According to GGA-PBEsol, potassium tetrafluoromanganate(II) (K$_2$MnF$_4$) (space group I4/mmm) (remark: doubtful) has a hole conductivity effective mass (directional harmonic mean) of 6.449 m_0.
At the GGA-PBEsol level, TaSi$_3$C$_3$Sn (space group Pmm2) (keeping the GeSi$_3$C$_3$Sn lattice) shows an electronic DOS in a window of about ±0.2 eV centered on the Fermi energy of 0.232 states/eV per atom.
According to LDA, CdBaAsF (space group P4/nmm) (uniaxially strained by +2% along [001]) has a hole conductivity effective mass (directional harmonic mean) of 0.324 m_0.
At the rev-vdW-DF2 level, WNbSe$_2$Te$_2$ (space group P3m1) shows a cell parameter a of 3.484 Å, a unit-cell parameter c of 13.53 Å, a density of 8.056 g/cc, a mean nearest-neighbour distance of 2.644 Å, a shortest bond length from W to its first coordination sphere of 2.572 Å and a longest W bond length in the first coordination shell of 2.739 Å.
According to GGA-PBE, Sn$_3$ZrS$_8$ (space group R$\bar{3}$m) (ε$_{biax}$ = -0.75% in the (0001) plane) (remark: without LO-TO splitting) has a maximum zone-center phonon frequency (no LO-TO splitting) of 317 cm⁻¹.
According to GGA-PBE, Ga$_3$InSb$_3$As (space group Amm2) has an E$_{form}$ of -0.1 eV/atom.
According to PET-OMat-S (machine-learned potential), W$_2$CuLi$_2$O$_8$ (space group P$\bar{1}$) (uniaxially strained by +1.5% along [100]) has a strain energy of 1.019 meV/atom and a tension-positive uniaxial stress of 1.922 GPa.
According to r²SCAN, CaTiMoO6 (space group P312) has a calculated minimum vertical band gap of 3.146 eV.
At the LAK level, tungsten mononitride (WN) (space group P6$_3$/mmc) (uniaxially strained by +2.25% along [1$\bar{1}$00]) shows an electronic DOS in a window of about ±0.2 eV centered on the Fermi energy of 0.295 states/eV per atom.
Experiment gives Co2C (Pnnm) a volume of 9.38 Å³/atom (diffraction). At the GGA-PBEsol level, Co2C (space group Pnnm) shows a volume per atom of 9 Å³/atom.
According to GGA-PBEsol, SnGe (space group F-43m) has a bulk modulus K of 53 GPa.
According to rVV10, Cd$_3$Ge$_2$MgO$_6$ (space group P4mm) has a volume per atom of 15 Å³/atom.
Experiment gives HfN (Fm-3m) a volume of 11.53 Å³/atom (diffraction). According to MS2, rock-salt HfN (space group Fm-3m) has a volume per atom of 11 Å³/atom.
At the rVV10+U level, Mn$_2$OSe (space group P$\bar{4}$m2) (ε$_{biax}$ = -2% in the (001) plane) shows a highest spin moment of any atom of 4.281 Bohr magnetons.
At the GGA-PBE level, α-sodium metaaluminate ((0001) biaxial strain, ε$_∥$ = +2.4%, ε$_⊥$ = 0) shows a static k value of 10.
According to GGA-PBE, Mn2STe (space group P21/m) (-1.6% uniaxial strain along [001]) (remark: doubtful) has an electronic DOS in a window of about ±0.2 eV centered on the Fermi energy of 0.092 states/eV per atom.
At the GGA-PBE level, YLaAl2O6 (space group P-3m1) (on the lattice of YLuAl2O6) shows a hole conductivity effective mass (directional harmonic mean) of 1.732 m_0, a modulus of rigidity (Hill average) of 70.02 GPa, an isotropic Young's modulus in the Voigt–Reuss–Hill (VRH) scheme of 190.0 GPa, an elastic stiffness c11 of 270.1 GPa and an elastic stiffness c12 of 182.2 GPa.
At the PET-MAD-S 1.6 (machine-learned potential) level, ZnCdSeTe (space group R3m) (ε$_{biax}$ = +0.8% in the (0001) plane) shows a lowest optical phonon frequency at Γ (imaginary shown as negative) of 37.99 cm⁻¹.
According to GGA-PBEsol, Pb$_3$Ru$_4$Si (space group R3) has an E$_{form}$ of 0.3 eV/atom.
At the PBE+D3 level, AlIn$_4$N$_5$ (space group C2/m) (remark: doubtful) shows a hole conductivity effective mass (directional harmonic mean) of 0.507 m_0.
According to GGA-PBE, NbTiO$_4$ (space group Cmmm) (uniaxially strained by +1% along [001]) has an electronic DOS in a window of about ±0.2 eV centered on the Fermi energy of 0.632 states/eV per atom, a strain energy of 0.919 meV/atom and a tension-positive uniaxial stress of 2.535 GPa.
According to GGA-PBE, Ru2CoNiSi8 (space group R3m) (remark: doubtful: it includes the strain energy of another functional's geometry) has an E$_{form}$ of -0.3 eV/atom.
According to GGA-PBE, KBS2 (space group R3m) has a calculated energy gap of 0.3 eV.
At the GGA-PBEsol level, SnSi2Ge3 (space group P3m1) (-1% uniaxial strain along [1-100]) shows a volume per atom of 24 Å³/atom.